Simulation summary

Compound  Space group  Case  Functional  Calculated largest spacing between adjacent energy levels near the Fermi level [eV]  Calculated energy gap between occupied and unoccupied states [eV]  lab value
TeO3 (tellurium trioxide)  R-3c, rhombohedral  Sn atom occupying a Te lattice site, 1 in 8  DFT-r2SCAN  1.832  0.000  undoped TeO3 (VF3-type rhombohedral (phase I, beta-TeO3), R-3c): band gap = 3.25 eV (powder)
ordered Ba0.5Sr0.5AgTeF  P4mm, tetragonal  Cl atom occupying a F lattice site, 1 in 8  HISS+SOC  2.370  2.370  -
ordered Cd0.875Zn0.125Te  P3m1, trigonal  neutral O at an interstitial site, 48-atom cell  PBE0  2.200  2.200  -
CsB3H3  Fm-3m  neutral Cu interstitial, 28-atom cell  DFT-PBEsol  3.148  0.000  -